{"formula": "Sr3Ce2PuAs6", "sg": "C2/m", "xc": "r2SCAN+rVV10", "conduction-band effective mass [m_0]": 39.00}
{"formula": "MgNiPtIn", "sg": "F-43m", "xc": "r²SCAN", "N_3d(E_F) of Ni in states/(eV·Ni atom)": 0.81, "N_5d(E_F) of Pt in states/(eV·Pt atom)": 0.31, "N_5s(E_F) of In in states/(eV·In atom)": 0.074, "N_5p(E_F) of In in states/(eV·In atom)": 0.43}
{"formula": "Sc3CSF", "sg": "P2_1/m", "xc": "r²SCAN", "electric field gradient V_zz at F [×10²¹ V/m²]": -2.35, "F-site field-gradient asymmetry parameter": 0.11}
{"formula": "Ag5As", "sg": "Cmmm", "xc": "r²SCAN", "formation energy per atom [eV atom⁻¹]": 0.06}
{"formula": "Ba2Cu3GaSn4", "sg": "P-4m2", "xc": "r²SCAN", "product of resistivity and electron mean free path along the least favourable axis [×10⁻¹⁶ Ω m²]": 47.0}
{"formula": "GeO2N", "sg": "Pm", "xc": "r2SCAN+rVV10", "C11 [GPa]": 37.5, "C12 [GPa]": 4.1, "C13 [GPa]": 9.4, "C22 [GPa]": 238, "C23 [GPa]": 7.2, "C33 [GPa]": 16.8}
{"formula": "Ca3SnI8", "sg": "R-3m", "xc": "r2SCAN+rVV10", "effective mass of electrons in the (001) plane [m_0]": 0.29}
{"formula": "In2CrF5", "sg": "C2/m", "xc": "r2SCAN+U+rVV10", "m_e* (DOS) [m_0]": 3.5, "effective density of states for electrons at T = 300 K [cm⁻³]": 1.6e+20, "gap to the next-higher conduction band in the same spin channel [eV]": 0.34, "m_h [m_0]": 1.3, "density of states effective mass of holes [m_0]": 3.0, "effective valence band density of states (300 K) [cm⁻³]": 1.3e+20}
{"formula": "LiSeF5", "sg": "Cc", "xc": "r²SCAN", "Se 4p orbital occupancy per atom": 1.7, "barycentre of the filled part of the Se 4p band referenced to the valence band edge E_v [eV]": -5.33, "F 2p orbital occupancy per atom": 5.6, "barycentre of the filled part of the F 2p band referenced to the valence band edge E_v [eV]": -2.70}
{"formula": "Au5GeSb4", "sg": "I4/mmm", "xc": "r²SCAN", "C11 [GPa]": 121, "C12 [GPa]": 106, "C13 [GPa]": 49.7, "C33 [GPa]": 174, "C44 [GPa]": 6.1, "C66 [GPa]": 67.2}
{"formula": "Ca2Rh4ZnSb3", "sg": "P-4m2", "xc": "r²SCAN", "Rh 4d orbital occupancy per atom": 8.6, "occupied Rh 4d band centre relative to E_F [eV]": -2.59, "Zn 3d orbital occupancy per atom": 10, "occupied Zn 3d band centre relative to E_F [eV]": -7.32, "Sb 5s orbital occupancy per atom": 1.6, "occupied Sb 5s band centre relative to E_F [eV]": -10.32}
{"formula": "ZnTiSiO5", "sg": "Cc", "xc": "r²SCAN", "shear modulus G [GPa]": 59.2, "modulus of elasticity [GPa]": 155, "Poisson's ratio": 0.31, "mass per unit volume [g/cm³]": 3.92, "bulk modulus under hydrostatic loading [GPa]": 128, "universal anisotropy index A^U": 0.67}
{"formula": "Y2Br2F", "sg": "C2/m", "xc": "r2SCAN+rVV10", "hole eff. mass (b direction) [m_0]": 1.5, "hole effective mass along the a axis [m_0]": 2.8, "out-of-plane hole effective mass (⊥ ab) [m_0]": 12}
{"formula": "pseudo-hollandite RbCr5Se8", "xc": "r²SCAN", "magnetic moment [μB/atom]": 1.07}
{"formula": "C8H8Br2CoN2S2", "sg": "C2/c", "xc": "r2SCAN+rVV10", "electric field gradient V_zz at Br [×10²¹ V/m²]": 17.4, "Br-site field-gradient asymmetry parameter": 0.17, "magnitude of e²qQ/h at the Br site [MHz]": 130, "highest pure quadrupole resonance frequency of bromine [MHz]": 65.4}
{"formula": "C6H9IS3", "sg": "P-1", "measured": "volume = 13.87 Å³/atom (200 K, diffraction)", "xc": "r2SCAN+rVV10", "cell volume per atom [Å³/atom]": 13.4}